Simulation summary

C5FeO5 [C2/c], at 6 GPa / r2SCAN+D3(BJ) / a 10.72 Å / length of lattice vector b 6.169 Å / c-axis length 8.400 Å / density ρ 2.484 g cm⁻³ / avg. NN distance rNN 1.196 Å / shortest O nearest-neighbour distance 1.137 Å [observed: C5FeO5 (C2/c): a = 11.71, b = 6.8, c = 9.28 Å (X-ray diffraction, on the paper's own axes)]
CI₃F [Pnma], pressurized to 4.5 GPa / PBE0 / calculated band-gap energy 3.3 eV
2H-CuYO₂ [P6₃/mmc], -4.5% isotropic strain within the (0001) plane / MN15-L / lowest photon energy hν with α ≥ 10 μm⁻¹ 3.042 eV / power reflection coefficient at 589 nm 16.59 % / refractive index n (λ = 589 nm) 2.375 / extinction coefficient κ (λ = 589 nm) 0.000 / refractive index n (λ = 193 nm) 2.110 / extinction coefficient κ (λ = 193 nm) 0.459
Hf₂Si₃Ge [Amm2] / GGA-PBEsol / heat of formation -0.6 eV/atom
CdAg₆Ge [P4/mmm] / HSE06 hybrid DFT (remark: doubtful: the cells may differ in a second way, such as a distortion that only some of them made, so their differences needn't come from the stated change) / N(E) within ~0.2 eV of EF 0.317 states/eV per atom
GeSe₂ [P2₁/c] / rev-vdW-DF2 / calculated Eg (direct) 1.252 eV
CsPbCO₃H [P6̄m2], pressurized to 3 GPa / HSE06@PBE / calculated band-gap energy 1.6 eV
Ruddlesden-Popper Ba2SnO4 [I4/mmm], -1% uniaxial strain along [110] / GGA-PBEsol / lowest photon energy hν with α ≥ 10 μm⁻¹ 4.051 eV / power reflection coefficient at 589 nm 14.27 % / refractive index n (λ = 589 nm) 2.214 / extinction coefficient κ (λ = 589 nm) 0.000 / refractive index n (λ = 193 nm) 2.349 / extinction coefficient κ (λ = 193 nm) 1.054
Cu₂As₂SeS [Pc] / r2SCAN+D3(BJ) / mean Cu-site bond distance (CN = 4) 2.460 Å
Cd4Te3Se [P-43m] / B3LYP / calculated band-gap energy 1.7 eV
NTe [P-6m2] / r2SCAN+rVV10 / mean atomic volume 15 Å³ per atom
NbHf₃C₂Si₂ [P6̄m2] / r2SCAN meta-GGA / density ρ 9.801 g cm⁻³ / avg. NN distance rNN 2.382 Å / a 3.249 Å / c-axis length 26.26 Å
Nb9AsO25 [P4/n], +3% uniaxial strain along [110] / GGA-PBEsol / calculated Eg (direct) 2.280 eV
SbCl₅ [P6₃/mmc], pressurized to 0.5 GPa / r2SCAN+D4 / effective mass of electrons 0.42 m_e
SnAg₂BaSe₂Te₂ [Fmm2] / HSE06 hybrid DFT / calculated Eg (direct) 1.120 eV
RuTiBaO₆ [P3̄1m], pressurized to 1.5 GPa / OFR2 / N(E) within ~0.4 eV of EF 0.772 states/eV per atom
Ni₃Pd₂PtCr₄ [P4mm] / GGA-PBEsol (remark: not the ground state) / mean atomic volume 12 Å³ per atom
chalcopyrite-type ZnGeP₂, +3% strain along [110], no Poisson relaxation / PET-OMAD-S (machine-learned potential) / total energy per atom referenced to zero strain 8.079 meV/atom / σ (uniaxial, tension positive) 4.247 GPa
TiCuAgF8 [P3m1], at 8 GPa / PBEsol+DMFT / maximum dynamically screened moment of a d shell in the paramagnetic state 0.979 μ_B / maximum instantaneous local moment of a d shell 0.993 μ_B / m*/m_band 1.000
Al₃RhMg₂ [R3̄m], pressurized to 15 GPa / GGA-PBEsol / N(E) within ~0.2 eV of EF 0.302 states/eV per atom
Sn3Sb [I-42d] / rVV10 (remark: doubtful: it includes the strain energy of another functional's geometry) / heat of formation 0.1 eV/atom
Hf3Zr2N4 [C2/m] / r2SCAN meta-GGA / heat of formation -1.8 eV/atom
Pu₂O₂S [P3̄m1], +1.6% [0001] uniaxial strain / r2SCAN meta-GGA / largest single-site spin moment (m_max) 4.951 μ_B / total energy per atom referenced to zero strain 1.885 meV/atom / σ (uniaxial, tension positive) 2.272 GPa
TlPd₇ [Fm3̄m] / r2SCAN meta-GGA / mean atomic volume 16 Å³ per atom
MgZn6Te7 [R3m], +2.25% biaxial strain in the (11-20) plane / GGA-PBEsol / orientationally averaged effective hole mass (harmonic average) 0.199 m_e / total energy per atom referenced to zero strain 7.742 meV/atom / ⟨σ∥⟩ (tension positive) 1.965 GPa
ilmenite-type ZnSiO3 [R-3] / WC / VRH Young's modulus 204.1 GPa / C11 426.8 GPa / C12 161.0 GPa / C13 104.8 GPa / C33 317.7 GPa
NiNb₂ [Fmmm], constrained to the Nb₂Pd lattice / HISS / K0 136 GPa
C2H10N2O5 [P21212], at 4 GPa / HSE06+D3(BJ) / mean atomic volume 7 Å³ per atom [observed: C2H10N2O5 (P21212) at ambient pressure: volume 8.26 Å³/atom (diffraction)]
Pt2Pb5 [R-3m] / HISS+SOC / mean atomic volume 26 Å³ per atom
Bi₂HgAgSr₂ [P3m1], under biaxial strain of +1.5% in the (0001) plane, other dimensions fixed / r2SCAN meta-GGA / avg. NN distance rNN 3.136 Å / shortest Ag nearest-neighbour distance 2.882 Å / distance from Ag to its farthest first-shell neighbor 2.886 Å
A15 Cr₃Ge, +1% strain along [111], no Poisson relaxation / MACE-MPA-0 (machine-learned potential) / total energy per atom referenced to zero strain 1.435 meV/atom / σ (uniaxial, tension positive) 3.787 GPa
PbGeAs₂O₈ [C2/m] / HSE06 hybrid DFT / mean atomic volume 14 Å³ per atom